Calculated properties

When KClO4 (Pnma) is measured, the refractive index is 1.4737 (orthorhombic, anisotropic crystal).
Q: What does PBE give for KClO4 (space group Pnma) (remark: of the electrons alone, at long wavelengths)?
A: The RI is 1.47 and the Δn is 0.00438.

In the lab, CaSe (Fm-3m) shows a refractive index of 2.274 (B1, at 589 nm).
Task: estimate the HSEsol result for NaCl-type calcium selenide (remark: of the electrons alone, at long wavelengths).
Answer: RI 2.25 and Δn 0.000

Measurements on ZnF2 (P42/mnm) find a refractive index of 1.497 (rutile, single crystal).
Q: What does PBE+D3 give for rutile ZnF2 (space group P42/mnm) (remark: of the electrons alone, at long wavelengths)?
A: The RI is 1.60 and the Δn is 0.0351.

Measurements on RbI (Fm-3m) find a refractive index of 1.6474 (at 589.3 nm).
Q: What does PBEsol give for B1 rubidium iodide (after r2SCAN+rVV10 structural relaxation) (remark: on the structure from r²SCAN+rVV10, of the electrons alone, at long wavelengths)?
A: The RI is 1.69 and the Δn is 0.000.

In the lab, RbTiO(AsO4) (Pna21) shows a refractive index of 1.9279 (single crystal, at 587.56 nm, greatest principal value, 293 K) and a size of the birefringence of 0.0782 (at 1064 nm).
Task: estimate the PBE+D3 result for RTA (rubidium titanyl arsenate) (remark: of the electrons alone, at long wavelengths).
Answer: RI 1.97 and Δn 0.119

As measured, RbBr (Fm-3m) has a refractive index of 1.553 (single crystal, at 589 nm, 298 K).
Task: estimate the revPBE+D3 result for rocksalt rubidium bromide (remark: of the electrons alone, at long wavelengths).
Answer: RI 1.56 and Δn 0.000

When CsI (Pm-3m) is measured, the refractive index is 1.7876 (CsCl structure, at 589 nm, 298 K).
Q: What does r²SCAN+rVV10 with independent particles and G0W0's gap, at 589 nm give for CsCl-type cesium iodide (space group Pm-3m, #221) (after r2SCAN+rVV10 structural relaxation)?
A: The RI is 1.78 and the Δn is 0.000.

In experiments on Ga2O3 (C2/m), the refractive index is 1.93.
Q: What does r²SCANh give for monoclinic gallium oxide (remark: of the electrons alone, at long wavelengths)?
A: The RI is 1.90 and the Δn is 0.0342.

Experiment gives AlSb (F-43m) a refractive index of 3.3 (at 2000 nm, at 2 µm wavelength).
Q: What does r²SCAN+rVV10 with independent particles and G0W0's gap, at long wavelengths give for cubic aluminum antimonide (AlSb) (space group F-43m, #216) (after r2SCAN+rVV10 structural relaxation)?
A: The RI is 3.10 and the Δn is 0.000.

Measurements on CdCr2S4 (Fd-3m) find a refractive index of 2.97 (spinel, at 1500 nm, 298 K, ellipsometry).
Q: What does PBE give for spinel cadmium chromium sulfide (remark: of the electrons alone, at long wavelengths)?
A: The RI is 3.19 and the Δn is 0.000.

Task: estimate the PBE0 result for chalcopyrite cadmium silicon arsenide (remark: of the electrons alone, at long wavelengths).
Answer: RI 3.21 and Δn 0.0191

Task: estimate the r²SCAN0 result for orthorhombic cesium lead bromide (remark: of the electrons alone, at long wavelengths).
Answer: RI 1.94 and Δn 0.0323

Experiment gives ZnSiP2 (I-42d) a refractive index of 3.06 (at 900 nm, in the basal plane, 300 K) and a size of the birefringence of 0.0065 (at 2066 nm, 77 K).
Q: What does HSEsol give for chalcopyrite zinc silicon phosphide (space group I-42d, #122) (remark: of the electrons alone, at long wavelengths)?
A: The RI is 3.00 and the Δn is 0.00781.

Experimentally, LiGaO2 (Pna21) has a refractive index of 1.7399 (at 1064 nm, middle principal value).
Task: estimate the PBEsol result for orthorhombic lithium gallate (LiGaO2) (space group Pna21, #33) (remark: of the electrons alone, at long wavelengths).
Answer: RI 1.83 and Δn 0.0358

As measured, MnF2 (P42/mnm) has a refractive index of 1.476 (rutile, single crystal) and a size of the birefringence of 0.029 (at 632 nm).
Task: estimate the r²SCAN+U with independent particles and r²SCAN+U's gap, at long wavelengths result for rutile manganese(II) fluoride (space group P42/mnm, #136) (structure optimized with r2SCAN+U).
Answer: RI 1.53 and Δn 0.0234

Task: estimate the HSE06+D3 result for spinel cobalt chromite (space group Fd-3m, #227) (remark: D3 may have made this false; of the electrons alone, at long wavelengths).
Answer: RI 2.17 and Δn 0.000

Task: estimate the PBEsol+U result for jamesonite Pb4FeSb6S14 (crystal structure from r2SCAN with D4 dispersion) (remark: on the structure from r²SCAN+D4, of the electrons alone, at long wavelengths).
Answer: RI 3.54 and Δn 0.440

In experiments on PbWO4 (I41/a), the refractive index is 2.2 (single crystal, at 510 nm) and the size of the birefringence is 0.08 (stolzite, at 589 nm).
Q: What does r2SCAN give for stolzite (lead tungstate) (after r2SCAN+rVV10 structural relaxation) (remark: of the electrons alone, at long wavelengths)?
A: The RI is 2.16 and the Δn is 0.0653.

In the lab, Mg2Si (Fm-3m) shows a refractive index of 4 (at 550 nm, approximate value).
Q: What does PBEsol give for β-magnesium silicide (remark: of the electrons alone, at long wavelengths)?
A: The RI is 3.94 and the Δn is 0.000.

Q: What does PBE give for double perovskite Ca2InNbO6 (remark: of the electrons alone, at long wavelengths)?
A: The RI is 2.19 and the Δn is 0.0311.

Task: estimate the r2SCAN result for double perovskite strontium yttrium niobate (remark: of the electrons alone, at long wavelengths).
Answer: RI 2.06 and Δn 0.0103

When Cr2O3 (R-3c) is measured, the refractive index is 2.551 (visible).
Q: What does BLYP give for Cr2O3 (space group R-3c) (remark: of the electrons alone, at long wavelengths)?
A: The RI is 3.07 and the Δn is 0.102.

When ZnAl2O4 (Fd-3m) is measured, the refractive index is 1.805 (spinel, at 589 nm, artificial).
Q: What does revPBE+D3 give for gahnite (zinc aluminate) (remark: of the electrons alone, at long wavelengths)?
A: The RI is 1.85 and the Δn is 0.000.

In the lab, BeTe (F-43m) shows a refractive index of 2.65 (at 589 nm).
Task: estimate the r²SCAN with independent particles and HSE06's gap, at 589 nm result for zincblende beryllium telluride (using the r²SCAN-relaxed structure).
Answer: RI 2.73 and Δn 0.000